[LAK] ZrSiO4 in I41/amd: isotropic shear modulus = 104 GPa, isotropic Young's modulus = 270 GPa, isotropic Poisson's ratio = 0.297, elastic constant C11 = 406 GPa, elastic constant C12 = 61.1 GPa, elastic constant C13 = 154 GPa; vs experiment: shear modulus 98.5 GPa (zircon, 293 K, resonant ultrasound spectroscopy), Young's modulus 226 GPa (zircon, ceramic, sintered product), Poisson's ratio 0.25 (zircon, 298 K), C11 423.7 GPa (ultrasonic pulse superposition and phase comparison), C12 70.3 GPa (zircon, single crystal, set iii of three), C13 154.2 GPa (zircon, single crystal, set ii of three)
[LDA] magnesite (MgCO₃): isotropic shear modulus = 73.0 GPa, isotropic Young's modulus = 183 GPa, isotropic Poisson's ratio = 0.257, elastic constant C11 = 280 GPa, elastic constant C12 = 83.9 GPa, elastic constant C13 = 69.8 GPa; vs experiment: shear modulus 68 GPa (magnesite), Young's modulus 169.7 GPa (magnesite), Poisson's ratio 0.251 (calcite type, 298 K, Hill average of single-crystal stiffnesses, ultrasonic pulse), C11 259 GPa (magnesite, 298 K), C12 75.6 GPa (magnesite, 298 K), C13 58.8 GPa (magnesite)
[MS2] B1 PbTe: isotropic shear modulus = 27.2 GPa, isotropic Young's modulus = 67.6 GPa, isotropic Poisson's ratio = 0.241, elastic constant C11 = 125 GPa, elastic constant C12 = 2.7 GPa, elastic constant C13 = 2.7 GPa; vs experiment: shear modulus 21.1 GPa (300 K, from measured sound speeds, ultrasonic pulse-echo), Young's modulus 56 GPa (cubic, polycrystal, 293 K), Poisson's ratio 0.27 (cubic, 293 K, polycrystal average from single-crystal data), C11 105.3 GPa (altaite, 298 K), C12 7.68 GPa (302 K, ultrasonic pulse-echo)
[r2SCAN+rVV10] wurtzite CdSe in P6₃mc: isotropic shear modulus = 14.0 GPa, isotropic Young's modulus = 38.8 GPa, isotropic Poisson's ratio = 0.380, elastic constant C11 = 73.5 GPa, elastic constant C12 = 47.0 GPa, elastic constant C13 = 40.2 GPa; vs experiment: shear modulus 15.3 GPa, Young's modulus 50 GPa, Poisson's ratio 0.38 (polycrystal, 295 K, from pulse-echo speeds of sound), C11 74.1 GPa (hexagonal, single crystal, 298 K), C12 45.2 GPa (single crystal, 298 K), C13 39.26 GPa (wurtzite, single crystal, 298 K, adiabatic)
[OFR2] rock-salt MgS in Fm-3m: isotropic shear modulus = 57.9 GPa, isotropic Young's modulus = 141 GPa, isotropic Poisson's ratio = 0.216, elastic constant C11 = 160 GPa, elastic constant C12 = 43.6 GPa, elastic constant C13 = 43.6 GPa
[r2SCANh] B1 RbF: isotropic shear modulus = 14.3 GPa, isotropic Young's modulus = 37.3 GPa, isotropic Poisson's ratio = 0.299, elastic constant C11 = 66.0 GPa, elastic constant C12 = 13.4 GPa, elastic constant C13 = 13.4 GPa; vs experiment: shear modulus 12.7 GPa, Young's modulus 33.35 GPa (NaCl structure, polycrystal, 298 K, Voigt-Reuss-Hill average of single-crystal constants, from single-crystal elastic constants), Poisson's ratio 0.299 (NaCl structure, polycrystal, 298 K, Voigt-Reuss-Hill average of single-crystal constants, from single-crystal elastic constants), C11 55.3 GPa (295 K), C12 14 GPa (NaCl type, single crystal, 298 K)
[vdW-DF-cx] helvite (Be₃Mn₄Si₃O₁₂S): isotropic shear modulus = 40.8 GPa, isotropic Young's modulus = 110 GPa, isotropic Poisson's ratio = 0.341, elastic constant C11 = 155 GPa, elastic constant C12 = 94.2 GPa, elastic constant C13 = 94.2 GPa
[revTPSS] perovskite KMgF₃ in Pm-3m: isotropic shear modulus = 47.5 GPa, isotropic Young's modulus = 116 GPa, isotropic Poisson's ratio = 0.222, elastic constant C11 = 134 GPa, elastic constant C12 = 37.0 GPa, elastic constant C13 = 37.0 GPa; vs experiment: shear modulus 48.75 GPa (perovskite, single crystal, 293 K, Hill average of single-crystal constants, ultrasonic pulse), Poisson's ratio 0.234 (cubic perovskite, 298 K, Hill average of single-crystal elastic constants, ultrasonic pulse), C11 138 GPa, C12 43.6 GPa